DFT results

formula & space group & case & measured & method & remark & result \\
\hline
wolframite-type MgWO$_4$ & P2/c, no. 13 & Co$_{\mathrm{Mg}}$, site fraction 1/8 & undoped MgWO4 (wolframite, P2/c): band gap = 4.06 eV (direct, optical absorption) & r2SCAN+rVV10 & - & calculated maximum gap around the Fermi energy 1.700 eV; calculated ε(lowest unoccupied) − ε(highest occupied) 1.700 eV \\
rock-salt YS & Fm-3m & (001) surface, 8.2 Å film & - & mBEEF & - & density of electronic states g(E) within roughly 0.2 eV on either side of the Fermi level 0.320 states/eV per atom \\
CaMn2Bi2 & P21/m & (010) surface, 6.1 Å film & - & DFT-PBEsol & not the ground state & density of electronic states g(E) within roughly 0.2 eV on either side of the Fermi level 0.742 states/eV per atom; near-E$_F$ spin polarization -1.85 %; largest atomic spin magnetic moment 3.539 Bohr magnetons \\
orthorhombic Ce$_2$S$_3$ & Pnma, no. 62 & - & - & DFT-PBEsol & - & density of electronic states g(E) within roughly 0.4 eV on either side of the Fermi level 2.770 states/eV per atom; near-E$_F$ spin polarization 70.36 %; largest atomic spin magnetic moment 0.772 Bohr magnetons \\
tetragonal Ta$_3$Al$_2$ & P4/mbm, no. 127 & (100) surface plane, 13.8 Å slab & - & WC & doubtful: it includes the strain energy of another functional's geometry & specific surface energy 2.84 J m-2 \\
Cd3AsCl2Br & Pm & neutral Cl vacancy (2-fold site), 28-atom cell, from the pure elements & - & DFT-PBEsol & - & formation energy E$_f$ 2.85 eV \\
rhombohedral YHBrI & R3m, no. 160 & 2D form, 3-layer-thick film & - & rSCAN & doubtful & IP 6.61 eV \\
tetragonal InGa$_6$As$_7$ & I-4m2, no. 119 & - & - & DFT-r2SCAN & - & calculated maximum gap around the Fermi energy 0.721 eV; calculated ε(lowest unoccupied) − ε(highest occupied) 0.721 eV \\
trigonal Ga$_8$Al$_4$As$_2$BiSb$_9$ & P3m1, no. 156 & middle impurity pair & - & CAM-B3LYP+SOC & doubtful: it includes the strain energy of another functional's geometry & E(pair) − E(isolated defects) -0.069 eV \\
D022 TaAl$_3$ & I4/mmm, no. 139 & - & - & OFR2 & - & density of electronic states g(E) within roughly 0.4 eV on either side of the Fermi level 0.180 states/eV per atom \\
InAlSe2 & Pmn21 & - & - & DFT-PBEsol & - & density 5.236 g/cc; mean nearest-neighbour (NN) spacing 2.504 Å; lattice parameter a 3.950 Å; lattice parameter b 4.500 Å; c 10.70 Å; average distance between Al and its 4 nearest neighbours 2.522 Å \\
MgZnO2 & Pmc21 & (010) surface, 5.6 Å film & - & DFT-r2SCAN & - & mean nearest-neighbour (NN) spacing 1.886 Å; separation of the film's two opposite outermost atomic planes 3.732 Å; minimum interatomic distance 1.876 Å \\
Ni3AuZn2 & P4/mmm & (101) surface, 8.0 Å film & - & SevenNet-0 (machine-learned potential) & - & specific surface energy 1.57 J m-2 \\
tetragonal Au$_5$Ag$_4$Ge & P4/mmm, no. 123 & (101) surface plane, 5.7 Å slab & - & DFT-PBEsol & - & specific surface energy 0.95 J m-2 \\
tetragonal YInV$_2$O$_8$ & I-4m2, no. 119 & - & - & r2SCAN+D3(BJ)-ATM & - & hole effective mass (harmonic mean over directions) 3.857 m0 \\
tetragonal Co$_2$AlSi & P4/mmm, no. 123 & (110) surface plane, 7.6 Å slab & - & DFT-r2SCAN & - & density of electronic states g(E) within roughly 0.2 eV on either side of the Fermi level 0.815 states/eV per atom \\
hexagonal Mg$_2$Si & P-62m, no. 189 & (10-10) surface plane, 12.2 Å slab & - & DFT (LDA) & - & WF 3.83 eV \\
Ti2NiPtGe2 & P-4m2 & - & - & DFT-r2SCAN & - & Debye temperature Θ$_D$ from the average sound velocity 400.2 K \\
tetragonal CaZn$_{11}$ & I4$_1$/amd, no. 141 & - & - & BEEF-vdW & doubtful: it includes the strain energy of another functional's geometry & formation energy -0.13 eV/atom \\
tetragonal Pd$_6$NiCu & P4/mmm, no. 123 & Fe$_{\mathrm{Ni}}$, site fraction 1/4 & - & SOGGA11 & doubtful: it includes the strain energy of another functional's geometry & substitution energy E$_{sub}$ -0.64 eV \\
monoclinic Cs$_2$UO$_2$Cl$_4$ & C2/m, no. 12 & neutral V$_{\mathrm{Cl}}$, 36-atom cell, chemical potentials of the pure elements & - & DFT-r2SCAN & doubtful: it includes the strain energy of another functional's geometry & formation energy E$_f$ 2.71 eV \\
tetragonal Fr$_2$WOCl$_5$ & I4mm, no. 107 & S$_{\mathrm{O}}$, site fraction 1/4 & - & DFT-PBEsol & - & density of electronic states g(E) within roughly 0.4 eV on either side of the Fermi level 0.363 states/eV per atom \\
K2TeI4 & I4/mmm & - & - & DFT-HSE06 & - & compression modulus 8 GPa \\
orthorhombic YInO$_3$ & - & Ga$_{\mathrm{In}}$, site fraction 1/8 & undoped YInO3 (P63cm): band gap = 3.8 eV (powder, diffuse reflectance edge) & DFT-PBEsol & - & calculated maximum gap around the Fermi energy 2.837 eV; calculated ε(lowest unoccupied) − ε(highest occupied) 2.837 eV \\